Mn6CoNi (P-6m2) was studied in PET-OMat-S (machine-learned potential), where its volume equals 10.6 Å³/atom.
Ta2Se5 (Pmmn) was studied in rVV10, where its volume equals 32.5 Å³/atom.
Within DFT (r2SCAN), BaSr2Zn3O6 (C2) is found to have a volume of 15.7 Å³/atom.
As measured, unstrained SiP2O7 (P21/c) has a volume of 11.01 Å³/atom (diffraction). SiP2O7 (P63/m) (+2% biaxial strain in the (0001) plane) was studied in MACE-MPA-0 (machine-learned potential), where its volume equals 12.4 Å³/atom.
Within DFT-PBEsol, KRbSe2O8F2 (P1) (-3% biaxial strain in the (010) plane) is found to have a volume of 16.4 Å³/atom.
Within Stillinger-Weber (force field), CdHg2Te3 (Cmc21) is found to have a volume of 33.8 Å³/atom.
Within DFT (r2SCAN), V2N (P42/mnm) is found to have a volume of 10.6 Å³/atom.
Within rVV10, PbSnS2 (Amm2) (-1% biaxial strain in the (001) plane) is found to have a volume of 25.7 Å³/atom.
Within MACE-MPA-0 (machine-learned potential), CaSO (Imm2) (remark: doubtful: it relaxed to a cell whose proportions differ from the given one's by over 8%) is found to have a volume of 18.6 Å³/atom.
Ni8Si (I4/mmm) was studied in MACE-MPA-0 (machine-learned potential), where its volume equals 10.8 Å³/atom.
Within DFT (r2SCAN), Ta7Mo (I4/mmm) (+1% biaxial strain in the (001) plane) is found to have a volume of 17.9 Å³/atom.
Within hybrid DFT (HSE06), LiTiIrSn (F-43m) is found to have a volume of 15.2 Å³/atom.
Experiment gives unstrained Mo3Pt (Pm-3n) a volume of 15.50 Å³/atom (diffraction). Within DFT (r2SCAN), A15 Mo3Pt (+2% biaxial strain in the (001) plane) is found to have a volume of 16.0 Å³/atom.
Pt5PbP (P4/mmm) (+2.4% biaxial strain in the (110) plane) was studied in hybrid DFT (HSE06), where its volume equals 16.8 Å³/atom.
In4Al3P5As2 (R3m) was studied in DFT (r2SCAN), where its volume equals 24.1 Å³/atom.
CrNi2 (Pnma) was studied in DFT-PBEsol, where its volume equals 10.5 Å³/atom.